At the r2SCAN level, InAlS3 (space group R32, rhombohedral) shows a volume of 19.7 Å3/atom.
At the HSE06 level, HfNb3Se6 (space group R-3) shows a volume of 23.9 Å3/atom.
According to r2SCAN, BeZn3Te4 (space group P-43m, cubic) has a volume of 27.0 Å3/atom.
According to PBEsol, ordered Hf0.5Zr1.5Pd (space group P4mm, tetragonal) has a volume of 19.3 Å3/atom.
According to HSE06, La2Ag2ZnHgGa4 (space group C222, orthorhombic) has a volume of 21.2 Å3/atom.
At the mBEEF level, ZrCu2Hg (space group Fm-3m, cubic) shows a volume of 15.8 Å3/atom.
According to HISS, K2H2TeS (space group Cm, monoclinic) has a volume of 25.6 Å3/atom.
According to r²SCAN+rVV10, SnSSe (space group P21/m, monoclinic) has a volume of 24.8 Å3/atom.
According to HISS, ordered Sn0.25Ge0.75 (space group R3m, rhombohedral) has a volume of 25.3 Å3/atom.
According to r2SCAN, In2Al2Sb3As (space group P-4m2, tetragonal) has a volume of 30.6 Å3/atom.
According to MACE-MPA-0 (machine-learned potential), Ti3Zn2In (space group P4/mmm, tetragonal) has a volume of 16.8 Å3/atom.
According to SCAN+rVV10, Mg4Pd3In (space group P4/mmm, tetragonal) has a volume of 16.5 Å3/atom.
According to vdW-DF3-opt2, Zn3Si2GeP6 (space group C2, monoclinic) has a volume of 19.3 Å3/atom.
At the r2SCAN level, AuIn2AsTe2 (space group I-4m2) shows a volume of 31.7 Å3/atom.
Experimentally, unstrained TiPt (Pm-3m) has a volume of 16.26 Å³/atom (diffraction). At the LAK level, alpha-TiPt (+3% uniaxial strain along [001]) shows a volume of 16.1 Å3/atom.
At the rVV10 level, Sn2CuO2Cl2 (space group C2/m, monoclinic) shows a volume of 19.2 Å3/atom.
At the MS0 level, KNaCdSnS4 (space group I-4, tetragonal) shows a volume of 27.2 Å3/atom.
According to HISS, AgBTe2 (space group C2/m, monoclinic) has a volume of 25.0 Å3/atom.
At the LDA level, BaSrC2O6 (space group Pm, monoclinic) shows a volume of 13.6 Å3/atom.
According to r²SCAN+D3(BJ), ordered MoS1.75Se0.25 (space group Cm, monoclinic) has a volume of 18.2 Å3/atom.
At the r2SCAN level, WTaGe2Si2 (space group Amm2, orthorhombic) shows a volume of 14.7 Å3/atom.
According to LDA, K4SiGeSb4 (space group I222) has a volume of 34.0 Å3/atom.
At the MACE-MPA-0 (machine-learned potential) level, SrMgHgN2 (space group I4mm, tetragonal) shows a volume of 17.7 Å3/atom.
According to MACE-MPA-0 (machine-learned potential), HfMgB4 (space group P6/mmm, hexagonal) (1 + 1 superlattice) has a volume of 9.7 Å3/atom.